First-principles data

- Pt3NiSi4 [Pm, monoclinic], +3% (001) biaxial strain: PBE unit cell dimension a 5.668 Å, unit cell dimension b 3.678 Å, length of lattice vector c 5.775 Å, density 10.43 g cm⁻³, ⟨d_NN⟩ 2.396 Å, shortest Ni nearest-neighbour distance 2.371 Å
- W4GaSe8 [F-43m, cubic]: SevenNet-l3i5 (machine-learned potential) ΔE_f -0.44 eV atom⁻¹
- wurtzite SiGe [P6_3mc, hexagonal]: LDA arithmetic mean of the Voigt and Reuss shear moduli 61.21 GPa, VRH Young's modulus 148.4 GPa, energy per atom referenced to the Imm2 structure 22.42 meV/atom
- rock-salt ZrN [Fm-3m, cubic], at a pressure of 10 GPa: CHGNet 0.3.0 (machine-learned potential) arithmetic mean of the Voigt and Reuss shear moduli 49.08 GPa, VRH Young's modulus 138.5 GPa, single-crystal elastic constant C11 358.7 GPa, single-crystal elastic constant C12 210.0 GPa, single-crystal elastic constant C44 36.94 GPa, ν_VRH 0.411 [observed: ZrN (Fm-3m) at ambient pressure: C11 = 471 GPa (295 K, neutron scattering), C44 = 138 GPa (295 K, neutron scattering), Poisson's ratio = 0.25; ZrN (fcc, Fm-3m) at ambient pressure: Young's modulus = 510 GPa; ZrN (rock salt, Fm-3m) at ambient pressure: shear modulus = 153 GPa (average shear modulus), C12 = 88 GPa]
- VSn2S6 [P-3m1, trigonal]: PBE average DOS within approximately ±0.2 eV of the Fermi level 0.298 states/eV per atom, spin polarization ratio near the Fermi energy 85.64 %, highest spin magnetic moment among all atomic sites 1.178 μ_B
- Mn4TiVO8 [P1, triclinic]: PBE+U total magnetic moment per atom 0.07 Bohr magnetons per atom
- RuCoNiSi6 [I4mm, tetragonal]: PBE ΔE_f -0.38 eV atom⁻¹
- SbB5N6 [R32]: LDA (remark: doubtful: it includes the strain energy of another functional's geometry) ΔE_f -0.68 eV atom⁻¹